Computed values

We ran r2SCAN0 on monoclinic ZnB12O14(OH)10 (P2_1/c) (geometry: r2SCAN-rVV10) and found that its calculated minimum vertical gap between the valence and conduction bands is 9.02 eV.

We ran r2SCAN+D3 on spinel silver(I) molybdate (remark: D3 may have made this false) and found that its mean atomic volume is 14 Å³/atom. In the lab, Ag2MoO4 (Fd-3m) shows a volume of 14.45 Å³/atom (298 K, diffraction).

We ran PBE+D3 on D019 Mn3Ge and found that its cell length a is 5.107 Å and its c-axis length is 4.168 Å. In experiments on it, a = 5.36, c = 4.32 Å (hexagonal DO19).

When monoclinic lead chromate is calculated with r2SCANh, the single-crystal elastic constant C33 is 66.9 GPa, the single-crystal elastic constant C44 is 27.3 GPa and the single-crystal elastic constant C66 is 17.7 GPa.

We ran PBEsol+U on rock-salt nickel monoxide (remark: of the electrons alone, at long wavelengths, on the crystal relaxed again in that, with a U of 6.2 eV on Ni) and found that its refractive index n is 2.41 and its birefringence Δn is 0.000. In experiments on it, the refractive index is 2.26 (298 K, in the visible) and the size of the birefringence is 0.003 (at 590 nm, thin layer, single antiferromagnetic domain below Néel temperature, optic axis [111], approximate).

When cubic GaMo4S8 (F-43m) is calculated with RPBE, the calculated energy gap is 0.0 eV.

When TaCl3 (C2/m) is calculated with HSEsol, the calculated minimum vertical gap between the valence and conduction bands is 1.33 eV.

When CdI2-type hafnium ditelluride is calculated with optB88-vdW, the cell length a is 3.982 Å and the c-axis length is 6.763 Å. Experimentally, it has a = 3.949, c = 6.651 Å (octahedral, metal-rich sample).